1. Nb1 S4 W1 (Cm): DFT-LDA (remark: doubtful: it includes the strain energy of another functional's geometry) energy of formation -1.10 eV per atom
2. Mo1 S1 Te3 W1 (P3m1), neutral V_S center, 24-atom supercell, referenced to the pure elements: rVV10 defect formation energy 3.85 eV
3. Hf2Zr3N5 (Immm), (010) surface, 9.1 Å film: GGA-PBE work function 2.11 eV
4. In3GaAl2N6 (P3m1), neutral F interstitial, 36-atom cell: GGA-PBEsol (remark: doubtful: the moment doesn't fit the electron count, so bands are partly filled on this k-mesh) net spin moment of the cell 0.734 μB, largest spin moment on one atom 0.267 μB
5. LaCuOSe (P4/nmm), (100) surface, 8.0 Å film: HSE03 electron affinity 1.86 eV
6. ordered Sn0.5Si0.5O2(010) (Cmmm), 12.9 Å thick film: GGA-PBEsol mean distance to the nearest neighbour 1.853 Å, distance between the film's outermost nuclei 12.13 Å, shortest distance between two atoms 1.754 Å
7. zirconium mononitride (P63/mmc), neutral B_i center, 36-atom simulation cell: DFT-LDA density of states within about 0.4 eV of the Fermi level 0.271 states/eV per atom
8. Bi1 Cu1 O1 Se1(100) (P4/nmm), 4.0 Å thick film: PBE+D3 electron affinity 3.58 eV
9. Ge2 Pd1 Pt1(010) (Pmc21), 12.3 Å thick film: AM05 work function 4.57 eV
10. O6 Sr2 Ti1 Zr1 (I4/m): HSE06 hybrid DFT calculated smallest direct gap 4.157 eV
11. face-centered cubic platinum: AM05 density of states within about 0.4 eV of the Fermi level 1.550 states/eV per atom
12. Pd4Te5Se3 (R3): r2SCAN meta-GGA volume 23.2 Å³ per atom
13. AgCoO2 (P63/mmc), Zn substituting for Co, 25% Zn: GGA-PBE lattice constant a 2.935 Å, lattice constant c 24.75 Å, mean distance from the doped site to its 6 nearest neighbours 2.038 Å, change in volume per atom 2.724 %
14. Al2 Ga1 In1 O6 (R3): SevenNet-l3i5+D3(BJ) (machine-learned potential) volume 9.8 Å³ per atom
15. Al1 C1 Si1 Ta1 (R3m), Ag_Al center, 14.3% Ag substitution: GGA-PBE lattice constant a 3.080 Å, lattice constant c 19.81 Å, mean distance from the doped site to its 3 nearest neighbours 2.420 Å, change in volume per atom 1.814 %
16. lead monoxide (Pmn21), isolated sheet, 2 layers thick: HSE06@PBE calculated band gap 2.93 eV [measured: bulk PbO (phase not stated): band gap 2.76 eV]
17. ordered PbS0.5Se0.5(11-20) (R-3m), 6.5 Å thick film: HSE03 (remark: doubtful: the step to a band edge, which was taken from another method's bands, may not hold here) calculated band gap 0.00 eV [measured: bulk PbS0.5Se0.5 (alloy, Fm-3m): band gap 0.33 eV (300 K)]
18. Cu1 Fe1 (P4/mmm): GGA-PBEsol density of states within about 0.4 eV of the Fermi level 0.860 states/eV per atom, spin polarisation near the Fermi level -52.46 %, largest spin moment on one atom 2.470 μB, Drude plasma energy (mean over directions) 6.699 eV, Drude plasma energy (in the basal plane) 6.786 eV, Drude plasma energy (along c) 6.523 eV [measured: Fe0.5Cu0.5 (alloy, Fm-3m): ordered moment 2.35 μB (for Fe, low-temperature saturation magnetization)]
19. B2 N1 P1(11-20) (P3m1), 8.6 Å thick film: HSE06@PBE calculated band gap 1.64 eV
20. Bi1 S3 Sb1 (Cm), isolated sheet, 2 layers thick: HSE06+D3(BJ) calculated smallest direct gap 1.068 eV
21. wurtzite gallium(III) phosphide(11-20), 7.7 Å thick film: GGA-PBEsol calculated smallest direct gap 1.815 eV [measured: GaP (P63mc): band gap 2.19 eV (nanostructure, film, 10 K, photoluminescence excitation)]
22. Al5P3N2 (R3m), (11-20) surface, 3.6 Å film: GGA-PBE mean distance to the nearest neighbour 2.068 Å, distance between the film's outermost nuclei 2.777 Å, shortest distance between two atoms 1.804 Å
23. Al1 Ga1 N1 P1 (P3m1), neutral Al_Ga center, 36-atom simulation cell: r2SCAN meta-GGA calculated widest gap near the Fermi level 0.265 eV, calculated gap between filled and empty levels 0.000 eV
24. InGaAlP3 (P3m1): GGA-PBE (remark: doubtful) static permittivity 12.7
25. Ga1 N3 Sc2 (Immm), neutral V_N center (site 2 of 2), 30-atom simulation cell: GGA-PBE calculated widest gap near the Fermi level 0.300 eV, calculated gap between filled and empty levels 0.000 eV
26. ordered In0.25Ga0.75N(010) (Cm), 8.2 Å thick film: GGA-PBEsol ionization potential 5.65 eV
27. barium carbonate (Pnma): MACE-MPA-0+D3(BJ) (machine-learned potential) volume 15.5 Å³ per atom [measured: volume 15.23 Å³/atom (298 K, diffraction)]
28. I2 Te2 Th1 (C2/m): r2SCAN+D3(BJ) mean spacing of the layers 7.291 Å
29. B1 La1 N2 (P-1), O_N center (site 5 of 6), site fraction 1/12: GGA-PBEsol calculated widest gap near the Fermi level 1.929 eV, calculated gap between filled and empty levels 0.000 eV
30. cubic aluminum antimonide(110), 8.7 Å thick film: RPBE+D3 ionization potential 4.80 eV [measured: ionisation energy 5.22 eV (single crystal, (110) face, 2e+17 carriers per cm³, 300 K, p-type, photoemission threshold)]
31. Ge1 Nb1 O8 Sc1 Si1 (I-4m2): DFT-LDA energy of formation -2.98 eV per atom
32. defect chalcopyrite zinc thiogallate (I-4), Cd_Zn center, site fraction 1/5: PBEsol+D3 (remark: doubtful: it includes the strain energy of another functional's geometry) substitution energy 0.37 eV